* C12H7NO3 (P-1, triclinic): r2SCAN+rVV10 cell volume per atom 10 Å³/atom; vs experimental value: volume 10.20 Å³/atom (293 K, diffraction)
* Ta2WSe6 (C2/m): HSE calculated energy gap including spin-orbit interaction 0.00 eV